Formula  Space group  System  Functional  Remark  Result  measured
CaSi₂Sb  P2₁, #4  -  r2SCAN  -  E_compound − E_competing phases 71 meV per atom; cohesive energy (E_coh) 3.97 eV atom⁻¹  -
ZnOs₂O₆  P4₂/mnm, #136  -  r2SCAN  -  formation energy per atom -1.24 eV atom⁻¹  -
tetragonal BaTiO₃  -  -  r2SCANh  -  net magnetization 0.00 μ_B/atom  -
Ti₂Fe₄GeSb  P4/mmm, #123  -  r2SCAN  -  maximum atomic magnetic moment μ_max 1.69 μ_B; magnetic polarization J 0.00 T; unsigned degree of spin polarisation at EF 0.00 %  -
Ba₃Re₂O₉  R-3m, #166  -  HSE06  -  maximum atomic magnetic moment μ_max 0.34 μ_B; magnetic polarization J 0.00 T; E(lowest non-FM order) − E(FM) -61.6 meV per magnetic atom  -
NiInO₃  R3, #146  -  HSE06  -  average volume per atom 10.6 Å3/atom  -
Ca₂PdIrF₈  P-1, #2  -  HSE06  -  maximum atomic magnetic moment μ_max 1.06 μ_B; magnetic polarization J 0.00 T  -
ZnHfO3  R-3  -  r2SCAN  -  formation energy per atom -2.82 eV atom⁻¹  -
(1 1 1) Cs₂CuInCl₆ surface  Fm-3m, #225  -  r2SCAN  -  surface formation energy 0.12 J/m2  -
MgTaO₃  Pnma, #62  -  r2SCAN  -  D_calc 7.64 g/cc; E_compound − E_competing phases 19 meV per atom; cohesive energy (E_coh) 6.61 eV atom⁻¹  -
TiFeCoSi  F-43m, #216  -  r2SCAN  -  maximum atomic magnetic moment μ_max 1.18 μ_B; magnetic polarization J 0.00 T; unsigned degree of spin polarisation at EF 0.00 %; E(lowest non-FM order) − E(FM) -32 meV per magnetic atom  saturation moment per atom 0.3108 μB (magnetometry)
Pa₃C₄  I-43d, #220  -  r2SCAN  -  formation energy per atom -0.17 eV atom⁻¹  -
VTeF  Cmc2₁, #36  -  r2SCAN+rVV10  -  D_calc 5.87 g/cc; E_compound − E_competing phases 153 meV per atom; cohesive energy (E_coh) 4.42 eV atom⁻¹  -
NbW₃O₈  Imm2, #44  -  r2SCAN+U  -  net magnetization 0.00 μ_B/atom  -
Ge2Bi5  P-1  -  r2SCAN+rVV10  -  average volume per atom 32.2 Å3/atom  -
Y₂Rh₃AuZn₂  P4/mmm, #123  -  r2SCAN+rVV10  -  formation energy per atom -0.60 eV atom⁻¹  -
MgAlON  P4/mmm, #123  -  r2SCAN  -  calculated band gap 4.84 eV  -
K2ReCl2F4  P21/m  -  r2SCAN  the magnetic order is undecided  maximum atomic magnetic moment μ_max 1.42 μ_B; magnetic polarization J 0.00 T; E(lowest non-FM order) − E(FM) 0.0 meV per magnetic atom  -
Cs₄OI₂  I4/mmm, #139  -  r2SCAN  -  calculated band gap 1.35 eV  -
LaMoN3  P4mm  (100) surface  r2SCAN  -  ionization potential 4.98 eV  -
Ti2FeRh2Sn2  P-4m2  -  r2SCAN  -  formation energy per atom -0.58 eV atom⁻¹  -
MgB₁₂H₉  P-3m1, #164  -  r2SCAN  -  net magnetization 0.00 μ_B/atom  -
Ga₂SiTe₅  Cmc2₁, #36  -  r2SCAN+rVV10  -  average volume per atom 31.5 Å3/atom  -
CoS  P4₂/mnm, #136  double counting: fixed, bands: r2scan, kelvin: 600  r2SCAN+DMFT at 600 K with a fixed double counting  -  proportion of states on the magnetic ions at the poorer edge of the DMFT band gap, defined as 0 if the gap is absent or set by a broad band 0.00 %  -